DFT results

TiNb4CN4 (space group R3m, #160) was studied in GGA-PBE, where its mean atomic volume equals 10.7 A^3/atom.
Sn2Hg3Ag3 (space group Pmm2, #25) was studied in PET-OMAD-S (machine-learned potential), where its mean atomic volume equals 21.0 A^3/atom.
Within MACE-MPA-0 (machine-learned potential), VTi3O8 (space group Cm, #8) ((001) in-plane biaxial strain of -1.5%) is found to have a mean atomic volume of 12.1 A^3/atom.
Within GGA-PBE, HgSe2 (space group Pa-3, #205) is found to have a mean atomic volume of 27.0 A^3/atom.
Within GGA-PBE, TiP-type zirconium monoarsenide (relaxed from P63/mmc) is found to have a mean atomic volume of 20.6 A^3/atom. Experiment gives it a volume of 20.16 Å³/atom (diffraction).
Within GGA-PBEsol, CsLiCrO4 (space group F-43m) (+3% biaxial strain in the (111) plane) is found to have a mean atomic volume of 20.1 A^3/atom.
AuSbS2 (space group C2/m, #12) (under 1 GPa) was studied in PBE+D3, where its mean atomic volume equals 21.0 A^3/atom.
ordered MgS0.5Se0.5 (space group P-4m2, #115) was studied in GGA-PBEsol, where its mean atomic volume equals 24.8 A^3/atom.
ordered Sc0.5Al0.5N (space group C2/m, #12) ((001) in-plane biaxial strain of +2%) was studied in CHGNet 0.3.0 (machine-learned potential), where its mean atomic volume equals 10.3 A^3/atom.
Within DFT-LDA, hexagonal close-packed copper is found to have a mean atomic volume of 11.0 A^3/atom. In experiments on Cu (Fm-3m), the volume is 11.81 Å³/atom (diffraction).
Within PBE+D3(BJ), 1T-HfSe2 (space group P-3m1) is found to have a mean atomic volume of 24.2 A^3/atom.
W2RbO6 (space group Fd-3m, #227) was studied in PET-OMat-S (machine-learned potential), where its mean atomic volume equals 16.0 A^3/atom.